First-principles data

Calculations on RhCo2Pt3 (P4/mmm, no. 123) (under uniaxial strain of -0.5% in the [100] direction) with DFT (PBE) yield a lattice constant c of 11.41 Å, a ρ_calc of 16.01 g cm⁻³, an avg. NN distance rNN of 2.657 Å, a shortest Pt nearest-neighbour distance of 2.643 Å, a distance from Pt to its farthest first-shell neighbor of 2.783 Å and an average transverse strain of 0.141 %. With MACE-MPA-0 (machine-learned potential), we obtain for Pb2HfTaO6 (P4/mmm, no. 123) an average volume per atom of 14.0 Å³ per atom. Calculations on alpha-Ti (P63/mmc) (+0.8% biaxial strain in the (0001) plane) with DFT (LDA) yield an average volume per atom of 16.4 Å³ per atom. As measured, unstrained Ti (P63/mmc) has a volume of 17.64 Å³/atom (diffraction). With DFT (PBE), we obtain for ordered Ta0.5Nb0.5Co2 (F-43m, no. 216) an a-axis lattice constant of 6.720 Å, a ρ_calc of 11.16 g cm⁻³, an avg. NN distance rNN of 2.510 Å, a shortest Ta nearest-neighbour distance of 2.785 Å and a distance from Ta to its farthest first-shell neighbor of 2.910 Å. With DFT (PBE), we obtain for Sn2Al (I4/mmm, no. 139) (under uniaxial strain of -4.5% in the [110] direction) an a-axis lattice constant of 3.408 Å, a lattice constant c of 12.69 Å, a ρ_calc of 5.987 g cm⁻³, an avg. NN distance rNN of 2.980 Å, a shortest Sn nearest-neighbour distance of 2.980 Å and a distance from Sn to its farthest first-shell neighbor of 3.160 Å. Calculations on Al3BN4 (P3m1, no. 156) (at 2 gigapascals) with DFT (LDA) yield an average volume per atom of 9.0 Å³ per atom. With DFT (r2SCAN), we obtain for HfRh3 (Pm-3m, no. 221) (under biaxial strain of -3.6% in the (001) plane, other dimensions fixed) a mean density of states in a window of roughly ±0.2 eV centred on EF of 0.753 states/eV per atom, a mean Fermi velocity ⟨vF⟩ of 4.947 10⁵ m/s, a strain energy Es of 72.74 meV atom⁻¹ and a mean in-plane stress σ∥ (positive = tensile) of -23.75 GPa. With DFT (r2SCAN), we obtain for Cd3In (Immm, no. 71) (+1.6% [100] uniaxial strain, lateral dimensions fixed) a calculated electronic band gap of 0.00 eV. With DFT (r2SCAN), we obtain for NbNiGe2Si2 (C2) an average volume per atom of 14.8 Å³ per atom. Calculations on α-WO3 (P4/nmm, no. 129) with DFT (PBEsol) yield a VRH shear modulus G of 100.0 GPa, a polycrystalline Young's modulus (Hill) of 254.6 GPa, a second-order elastic constant C11 of 351.3 GPa, a second-order elastic constant C12 of 207.4 GPa and a second-order elastic constant C13 of 100.1 GPa. With DFT (PBEsol), we obtain for TiCoPtCu (Pmmm, no. 47) a ρ_calc of 11.98 g cm⁻³, an avg. NN distance rNN of 2.553 Å, an a-axis lattice constant of 3.512 Å, a b-axis lattice constant of 3.708 Å, a lattice constant c of 3.890 Å and an average of the 12 shortest interatomic distances from the Cu site of 2.620 Å. Calculations on Ga2AlP2As (P3m1, no. 156) (under uniaxial strain of -2% in the [1-100] direction) with DFT (PBE) yield an average volume per atom of 21.8 Å³ per atom. Calculations on Pt3NiGe2Si2 (Pm, no. 6) ((001) biaxial strain, ε = +3%) with DFT (PBE) yield a mean density of states in a window of roughly ±0.2 eV centred on EF of 0.260 states/eV per atom. Calculations on CsCoP3O9 (P1, no. 1) with PBE+U yield a magnetic moment per atom of 0.00 μB/atom. With DFT (PBE), we obtain for Mn5FeSn2 (Amm2, no. 38) ((010) biaxial strain, ε = -1.2%) a magnetic moment per atom of 1.28 μB/atom. With MACE-MPA-0 (machine-learned potential), we obtain for ordered Ge0.5Sn0.5O2 (P-421m, no. 113) a formation energy of -1.77 eV atom⁻¹.